How well do first-principles methods describe C20H24 (R-3)?

Volume: calculated: r²SCAN+rVV10 8.72 Å³/atom | expt.: 9.35 Å³/atom (90 K, diffraction); 9.35 Å³/atom (90 K, diffraction)